Calculated properties

| Formula | Symmetry | System | experimental value | Method | Remark | Result |
|---|---|---|---|---|---|---|
| BiAg3Te4 | C2/m, No. 12 | - | - | PBEsol | - | formation energy from the elements -0.1 eV per atom |
| Hf5TeS3 | Cm, No. 8 | - | - | PBEsol | - | volume per atom 20 Å³ per atom |
| C4H4I2HgN2 | C2/c, No. 15 | - | - | LDA | doubtful: it relaxed to a cell whose proportions differ from the given one's by over 8% | CBM effective mass 1.63 mₑ |
| PbLi2GeSe4 | I-42m, No. 121 | - | - | GW (G0W0@HSE06) | - | calculated direct band gap 2.792 eV |
| Pd2SnTe3Se3 | P3m1, No. 156 | - | - | r²SCAN+D3(BJ) | - | near-Fermi-level density of states (DOS, window half-width ≈ 0.2 eV) 0.463 states/eV per atom |
| OsMg6S6O2 | I4/mmm, No. 139 | - | - | HSE06 | - | formation energy from the elements -1.4 eV per atom |
| pyrochlore In2Si2O7 | - | under 15 GPa pressure | In2Si2O7 (C2/m) at ambient pressure: volume = 11.89 Å³/atom (300 K, diffraction) | PBEsol | - | volume per atom 9 Å³ per atom |
| Ru2Cr | C2/m, No. 12 | biaxially strained by -1.2% in the (001) plane | - | r²SCAN | - | unit-cell edge length a 9.486 Å; unit-cell parameter b 2.637 Å; lattice parameter c 6.296 Å; density 11.06 g cm⁻³; average nearest-neighbour interatomic distance 2.552 Å; minimum first-shell coordination distance d_min of Ru 2.543 Å |
| Cu2Rb2STe | Amm2, No. 38 | - | - | PET-MAD-S 1.6 (machine-learned potential) | - | volume per atom 34 Å³ per atom |
| CoNa2F6 | Fm-3m, No. 225 | - | - | LDA | - | near-Fermi-level density of states (DOS, window half-width ≈ 0.2 eV) 0.756 states/eV per atom; spin polarisation in the vicinity of the Fermi level -100 %; largest single-site spin moment (m_max) 0.841 μ_B |
| Al5Ti4Pt | P4/m, No. 83 | [001] axis strained uniaxially by +1.2% | - | PBEsol | - | volume per atom 16 Å³ per atom |
| Be3Cd2S5 | I-4m2, No. 119 | - | - | r²SCAN | - | mh* (harmonic average over directions) 0.512 mₑ |
| InOsHf2 | P4/mmm, No. 123 | with the lattice vectors of Hf2FeIn | - | HSE06 | - | calculated energy band gap 0.0 eV |
| Sn3Nb4 | I4/mmm, No. 139 | - | - | rMS-RPBEl | - | near-Fermi-level density of states (DOS, window half-width ≈ 0.2 eV) 0.650 states/eV per atom |
| Ga2Pd5Sr | Immm, No. 71 | biaxially strained by -2.4% in the (100) plane | - | r²SCAN | - | volume per atom 17 Å³ per atom |
| cubic pyrochlore Ta2Ca2O7 | - | [111] axis strained uniaxially by +0.8% | - | r²SCAN | - | CBM effective mass 0.71 mₑ |
| PtReS2Se2 | Pm, No. 6 | - | - | OFR2 | doubtful: it includes the strain energy of another functional's geometry | formation energy from the elements -0.3 eV per atom |
| MoW5N6 | P3m1, No. 156 | biaxially strained by -1% in the (0001) plane | - | HSE06 | - | near-Fermi-level density of states (DOS, window half-width ≈ 0.4 eV) 0.544 states/eV per atom |
| Pt3Sc2Ca | P4/mmm, No. 123 | - | - | N12 | - | volume per atom 18 Å³ per atom |
| PtCuO3 | Cmmm, No. 65 | - | - | WC | doubtful: it includes the strain energy of another functional's geometry | formation energy from the elements -0.6 eV per atom |
| Al2Ca2S2Se3 | P-3m1, No. 164 | - | - | DD-RSH-CAM | - | calculated energy band gap 2.6 eV |
| Zr3CO | R-3 | - | - | PBEsol | - | near-Fermi-level density of states (DOS, window half-width ≈ 0.2 eV) 0.433 states/eV per atom |
| Mn3Ga4 | Immm | - | - | r²SCAN | - | density 7.019 g cm⁻³; average nearest-neighbour interatomic distance 2.554 Å; unit-cell edge length a 2.853 Å; unit-cell parameter b 4.156 Å; lattice parameter c 17.70 Å; average Mn-site bond length (first coordination sphere) 2.752 Å |
| C6H6IP | P21/m, No. 11 | under 2 GPa pressure | - | rVV10 | - | volume per atom 11 Å³ per atom |
| Cs2GeClBr3 | Immm, No. 71 | - | - | PBEsol | without LO-TO splitting | highest phonon wavenumber at q = 0 (without LO–TO splitting) 127 cm^-1 |
| Pd3TiSi5 | Imm2, No. 44 | - | - | mBEEF | - | near-Fermi-level density of states (DOS, window half-width ≈ 0.2 eV) 0.341 states/eV per atom |
| MnAuS2 | P2/c, No. 13 | - | - | PBEsol | - | K0 110 GPa |
| W2TiTa | Fm-3m, No. 225 | - | - | PET-MAD-S 1.6 (machine-learned potential) | - | volume per atom 17 Å³ per atom |
| Sn4Cd2Se5Te | P3m1, No. 156 | - | - | PBEsol | - | formation energy from the elements -0.4 eV per atom |
| IrSn2 | Fm-3m | +1.6% biaxial strain in the (001) plane, other dimensions held | - | HLE17 | - | near-Fermi-level density of states (DOS, window half-width ≈ 0.2 eV) 0.417 states/eV per atom; mean carrier speed at the Fermi energy 7.785 10⁵ m/s |
| VKCl6 | F-43m, No. 216 | [111] axis strained uniaxially by -1% | - | PBEsol | doubtful | CBM effective mass 1.51 mₑ |
| UNi4Al | F-43m | - | - | r²SCAN+rVV10 | - | near-Fermi-level density of states (DOS, window half-width ≈ 0.2 eV) 1.188 states/eV per atom |